Simulation summary

GGA-PBE run on CdPbSSe (space group #160) finished: theoretical smallest direct gap = 0.917 eV
GW (G0W0@PBE) run on ordered Sn0.5Ge0.5Se0.5Te0.5 (space group #6), 1 GPa finished: theoretical smallest direct gap = 0.741 eV
GW (G0W0@PBE) run on ordered Ga0.75Al0.25As (space group #38), 2 GPa finished: theoretical smallest direct gap = 1.354 eV; vs experiment: Ga0.75Al0.25As (alloy, F-43m): band gap 1.81 eV (film, 300 K, direct, reflectivity)
HSE06@PBE run on h-BN (space group P63/mmc), +2.4% uniaxial strain along [1-100] finished: theoretical smallest direct gap = 4.745 eV; vs experiment: BN (hexagonal (layered), P63/mmc): smallest direct gap 6.42 eV (film, 300 K, photocurrent excitation spectroscopy)